DFT results

Crystal  Space group  Case  Functional  Remark  Result  experiment
gallium(III) sulfide  R-3c  using the In2S3 cell parameters  DFT-PBEsol  without LO-TO splitting  highest Γ-point phonon frequency 249 cm^-1  unstrained Ga2S3 (Cc): highest zone-centre phonon = 407 cm⁻¹ (powder, Raman scattering)
HgBeS2  P63mc  -  HSE06@PBE  -  calculated bandgap energy 1.82 eV  -